Simulation summary

Formula & Symmetry & System & Functional & Remark & Cell volume per atom [Å³/atom] & measured \\
\hline
LaCoIn$_{5}$ & No. 123 & - & optB86b-vdW & - & 23.3 & - \\
GaAlN2 & P4/mmm & at 3 GPa & PET-OMat-S (machine-learned potential) & - & 9.0 & - \\
Pt$_{2}$ZnAl & No. 123 & - & hybrid DFT (HSE06) & - & 14.3 & - \\
Al$_{2}$RuCu & No. 225 & - & r²SCAN+rVV10 & - & 13.0 & - \\
FrAlTe$_{2}$ & No. 194 & - & mBEEF & - & 34.7 & - \\
WNbS$_{2}$Se$_{2}$ & No. 38 & - & r²SCAN+D3(BJ) & - & 19.9 & - \\
Cu3Si & Pm-3m & - & vdW-DF-cx & - & 11.6 & - \\
HfWO$_{5}$ & No. 38 & - & DFT (PBEsol) & - & 14.0 & - \\
Ca$_{3}$MgRh$_{4}$N$_{4}$ & No. 121 & - & DFT (PBEsol) & - & 14.9 & - \\
In$_{2}$Ga$_{2}$P$_{3}$As & No. 115 & - & GFN1-xTB (tight binding) & - & 24.4 & - \\
Cs2RbMg3H9 & R-3m & - & r²SCAN+SOC & - & 16.1 & - \\
AgAlTe$_{2}$ & No. 156 & - & vdW-DF3-opt1 & - & 26.6 & AgAlTe2 (I-42d): volume = 29.31 Å³/atom (diffraction) \\
CdHgSeTe & No. 25 & - & DFT (r2SCAN) & - & 32.2 & - \\
PrAuSn & No. 186 & - & DFT (r2SCAN) & - & 25.9 & - \\
Ga$_{5}$Al$_{2}$P$_{3}$Sb$_{4}$ & No. 160 & at 4.5 GPa & PBE0 & - & 23.6 & - \\
As$_{2}$OSe$_{2}$ & No. 4 & - & r²SCAN+D3(BJ) & - & 22.0 & - \\
SO$_{2}$ & No. 4 & - & HSE06+D3 & doubtful: two programs disagree under rVV10 & 19.6 & SO2 (Aea2): volume = 18.45 Å³/atom (143 K, diffraction) \\
Ba$_{2}$SrGa$_{2}$ & No. 164 & - & r²SCAN+D4 & - & 37.8 & - \\
CsKCd$_{2}$As$_{2}$ & No. 12 & - & PET-MAD-S 1.6 (machine-learned potential) & - & 32.4 & - \\
CaAuAg$_{3}$ & No. 107 & - & DFT (r2SCAN) & - & 21.5 & - \\
Pd$_{3}$In & No. 221 & +2% strain applied along the [001] axis & DFT (PBEsol) & - & 15.7 & - \\
Rb$_{2}$PdF$_{3}$Br & No. 38 & - & DFT (PBEsol) & - & 22.4 & - \\
Cd$_{3}$Sn$_{2}$Te$_{5}$ & No. 12 & - & DFT (r2SCAN) & - & 29.6 & - \\
Y2In2Se5S & Cm & -3% uniaxial strain along [001] & r²SCAN+D3(BJ)-ATM & - & 28.0 & - \\